Calculated properties

Formula & Space group & System & observed & Method & Remark & Result \\
\hline
osarsite (OsAsS) & P21/c & - & - & r²SCAN & - & total magnetic moment per atom 0.00 μ_B/atom \\
intermetallic Ni3Rh & P6_3/mmc, No. 194 & - & - & r²SCAN & - & K0 228 GPa \\
intermetallic V2Mn3Ga & Cmmm, No. 65 & - & - & r²SCAN & - & average volume per atom 13.7 Å^3/atom \\
orthorhombic dicalcium germanide & - & - & Ca2Ge (P63mc): volume 31.39 Å³/atom (diffraction) & r²SCAN & - & average volume per atom 27.7 Å^3/atom \\
KI (potassium iodide) & Fm-3m, No. 225 & - & formation enthalpy -327.7 kJ/mol (298 K, thermochemical tables) & r²SCAN & - & ΔHf -1.71 eV atom⁻¹ \\
bismuth indium telluride (BiInTe) & P-3m1, No. 164 & - & - & r2SCAN+rVV10 & - & shear modulus of elasticity 13 GPa; Young's modulus 33 GPa \\
LiSi3P3 & Pbam & light: 520, lifetime: 1, gap: HSE06, bands: semilocal & - & HSE06, without spin-orbit coupling & - & calculated bandgap of the PV cell absorber 1.89 eV \\
intermetallic TiMnSn4 & P6_222, No. 180 & - & - & r²SCAN & - & shear modulus of elasticity 34 GPa; Young's modulus 88 GPa \\
praseodymium manganese silicide (PrMn2Si2) & I4/mmm, No. 139 & - & - & r²SCAN & - & shear modulus of elasticity 69 GPa; Young's modulus 164 GPa \\
stibioclaudetite (SbAsO3) & - & - & - & diffusion Monte Carlo on cohesion (with LDA's fixed nodes) & - & E_coh (DMC) 4.08 eV atom⁻¹ \\
rhombohedral chromium(III) sulfide & - & - & Cr2S3 (phase not stated): formation enthalpy -0.954 eV/atom (298 K), cohesive energy 4.05 eV per atom (heats of formation) & the RPA on formation and cohesion (on r2SCAN's orbitals) & - & RPA energy of formation ΔEf -0.92 eV atom⁻¹; RPA cohesive energy 4.01 eV atom⁻¹ \\
Zr3TaSi2 & Fmm2 & (110) surface & - & r²SCAN & - & surface energy per unit area 2.32 J/m^2 \\
HfAl4C4 & P-3m1 & - & - & r²SCAN & - & total magnetic moment per atom 0.00 μ_B/atom \\
orthorhombic nickel germanide & Pnma, No. 62 & - & volume 13.40 Å³/atom (diffraction) & r²SCAN & - & average volume per atom 13.3 Å^3/atom \\
(110)-oriented D022-TiGa3 surface & I4/mmm, No. 139 & - & - & r²SCAN & - & surface energy per unit area 1.45 J/m^2 \\
intermetallic SrCu2Cd2 & C2/m, No. 12 & - & - & r²SCAN & - & ΔHf -0.14 eV atom⁻¹ \\
intermetallic Sm2Co2Ga & Immm, No. 71 & - & - & r²SCAN & 4f levels left out & calculated E_gap 0.00 eV \\
(010)-oriented InAsS3 surface & Cm, No. 8 & - & - & r2SCAN+rVV10 & - & surface energy per unit area 0.52 J/m^2 \\
barium silver oxide (BaAg2O2) & I4_1/amd, No. 141 & - & - & a learned potential, at 300 K with vibrations, on a structure that the potential relaxed and DFT didn't & - & vibrationally corrected equilibrium volume at room temperature (machine learning interatomic potential) 18.36 Å^3/atom \\
ZnGeAsP & I212121 & (010) surface & - & r²SCAN & - & surface energy per unit area 0.88 J/m^2 \\
zirconium vanadium silicide (ZrVSi) & P4/nmm, No. 129 & - & - & r²SCAN & - & shear modulus of elasticity 78 GPa; Young's modulus 201 GPa \\
Mg2InSbN4 & Pmn2_1, No. 31 & - & - & the RPA on the volume (on r2SCAN's orbitals) & - & RPA equilibrium volume 13.88 Å^3/atom \\
silver zinc indium telluride (AgZnInTe3) & Cm, No. 8 & - & - & G0W0 with spin-orbit coupling & - & calculated E_gap 0.96 eV \\
Nd2Mn3Cu9As7 & P-6 & (11-21) surface & - & r²SCAN & - & surface energy per unit area 0.94 J/m^2 \\